Simulation summary

Compound	Symmetry	experiment	Method	Remark	Result
Tl2Na	Fd-3m	-	r2SCAN meta-GGA	-	volume 31.4 Å³ per atom
SmLiS2	R-3m	-	HSE06 hybrid DFT	4f levels left out	calculated band gap 2.54 eV
AuLiNa2S2	Ibam	-	DD-r²SCANH with spin-orbit coupling	-	calculated band gap 4.17 eV
TaInBa2O6	P4/mmm	-	r2SCAN meta-GGA	-	magnetic moment 0.00 μB per atom
LuRaCsCl6	Pc	-	DFT (PBE)	-	volume 35.5 Å³ per atom
SnCs2SbAs	Ima2	-	r2SCAN meta-GGA	-	density 4.34 g/cm³; energy above competing phases 10 meV/atom; cohesive energy 2.55 eV/atom
Al3Mn2Si	C2	-	DFT (PBE)	-	shear modulus 87 GPa; Young's modulus 218 GPa
glaserite-type K3NaSe2O8	-	volume = 16.29 Å³/atom (diffraction)	HSE06 hybrid DFT	-	volume 16.3 Å³ per atom
L21 Co2ScGe	-	-	r2SCAN meta-GGA	-	volume 13.2 Å³ per atom
Zn3Sr4F14	P-62m	-	r2SCAN meta-GGA	-	magnetic moment 0.00 μB per atom
Ni2O3	R-3c	-	r²SCAN+U	-	largest atomic moment 1.17 μB; magnetisation 0.51 T; size of the spin polarisation at Fermi level 100 %; lead of parallel spins over the best other order 36 meV per magnetic atom
HfMnCo2H	P42/mmc	-	r2SCAN meta-GGA	-	density 9.92 g/cm³; cohesive energy 4.56 eV/atom; states at Fermi level 0.20 per eV per atom
Pb2LiNaF6	Fm-3m	-	r²SCAN+rVV10	-	volume 12.3 Å³ per atom
ZrP2S6	P4_2/m	-	r2SCAN meta-GGA	-	magnetic moment 0.00 μB per atom
CoMnB	P-62m	-	r2SCAN meta-GGA	-	density 7.41 g/cm³; cohesive energy 5.09 eV/atom; states at Fermi level 0.332 per eV per atom
BiAg3S2Cl2	R-3m	-	r²SCAN+rVV10	-	formation energy -0.51 eV per atom